Calculated properties

Compound	Space group	Case	Method	Result	observed
LuAgTe2	#164	As substituting for Te, 1 out of 18	DFT (r2SCAN)	a-axis lattice constant 4.276 Å; c-axis lattice parameter 6.997 Å; average of the 6 shortest interatomic distances from the doping site 2.733 Å; volume change per atom -1.316 %	-
Ta7In	#65	-	DFT (r2SCAN)	a-axis lattice constant 6.623 Å; unit cell dimension b 13.12 Å; c-axis lattice parameter 3.392 Å	-
Nb3S4	P63/m	Pt substituting for Nb, 1 in 12	DFT (r2SCAN)	a-axis lattice constant 9.755 Å; c-axis lattice parameter 3.405 Å; average of the 8 shortest interatomic distances from the doping site 2.698 Å; volume change per atom 1.872 %	-
SrCo2Al9	#191	Zn substituting for Co, 1 out of 4	DFT (r2SCAN)	a-axis lattice constant 7.901 Å; c-axis lattice parameter 3.943 Å; average of the 9 shortest interatomic distances from the doping site 2.551 Å; volume change per atom 2.432 %	-
V7Al	#166	Tl substituting for Al, 1 out of 4	DFT (r2SCAN)	a-axis lattice constant 8.555 Å; c-axis lattice parameter 10.38 Å; average of the 14 shortest interatomic distances from the doping site 2.870 Å; volume change per atom 1.472 %	-
ordered Mg1.5Zn0.5SnO3	#6	-	r2SCAN+D3(BJ)	a-axis lattice constant 3.809 Å; unit cell dimension b 4.106 Å; c-axis lattice parameter 9.662 Å	-
ScOF	#70	-	hybrid DFT (HSE06)	a-axis lattice constant 6.977 Å; unit cell dimension b 8.031 Å; c-axis lattice parameter 9.943 Å	-
MgSc2Si2	#127	-	DFT (r2SCAN)	a-axis lattice constant 6.889 Å; c-axis lattice parameter 3.927 Å	-
γ-TeO2	-	P substituting for O (next to 1 Te), 1 out of 16	hybrid DFT (HSE06)	a-axis lattice constant 4.547 Å; unit cell dimension b 5.046 Å; c-axis lattice parameter 9.092 Å; average distance from the impurity site to its closest neighbour 2.446 Å; volume change per atom 5.624 %	-
RbInMo2O8	#164	-	DFT (r2SCAN)	a-axis lattice constant 5.855 Å; c-axis lattice parameter 7.597 Å	a = 5.817, c = 7.623 Å (diffraction)
MgPb2SnSe4	#2	-	DFT (r2SCAN)	a-axis lattice constant 4.209 Å; unit cell dimension b 7.342 Å; c-axis lattice parameter 7.351 Å	-
Mg3Pd4Al	#139	-	DFT (r2SCAN)	a-axis lattice constant 4.402 Å; c-axis lattice parameter 12.61 Å	-